Calculated properties

| Crystal | Space group | System | observed | Functional | Remark | Calculated band gap [eV] |
|---|---|---|---|---|---|---|
| AlBN<sub>2</sub> | No. 160 | +1.6% (0001) biaxial strain | - | GW (G0W0@PBE) | - | 4.66 |
| CaCd2Sb2 | P-3m1 | - | - | hybrid DFT (HSE06) | doubtful: the step to a band edge, which was taken from another method's bands, may not hold here | 0.70 |
| zinc-blende AlP | F-43m | at 4.5 GPa | AlP (F-43m) at ambient pressure: band gap = 2.45 eV (300 K) | GW (G0W0@PBEsol) | - | 2.19 |
| NaHg<sub>2</sub> | No. 191 | - | band gap = 0 eV (hexagonal, a metal, no gap) | DFT (LDA) | - | 0.00 |
| rock-salt SrS | Fm-3m | +2.4% uniaxial strain along [111] | unstrained SrS (rock salt, Fm-3m): band gap = 4.3 eV (indirect) | DFT-PBE | - | 2.41 |
| CaAl2Si2-type BaCd<sub>2</sub>As<sub>2</sub> | No. 164 | - | band gap = 0.4 eV (CaAl2Si2-type trigonal, ceramic, four-probe electrical resistivity versus temperature) | DFT-PBEsol | - | 0.29 |
| K<sub>2</sub>PdBr<sub>4</sub> | No. 123 | uniaxial strain ε = +3% along [001] | unstrained K2PdBr4 (P4/mmm): optical gap = 1.82 eV (single crystal, 8 K, optical absorption) | WC | - | 1.20 |
| HfZrN<sub>2</sub> | No. 123 | fixed HfZrC<sub>2</sub> cell | - | DFT-PBEsol | - | 0.00 |
| CsK<sub>3</sub>Br<sub>4</sub> | No. 221 | - | - | PBE0 | - | 6.13 |
| NiH | Fm-3m | - | - | DFT-PBEsol | - | 0.00 |
| O3-NaRhO<sub>2</sub> | - | - | band gap = 1.8 eV (298 K, UV-vis diffuse reflectance) | HSE06@PBE | - | 3.06 |
| AgGa | No. 187 | - | - | DFT (r2SCAN) | - | 0.00 |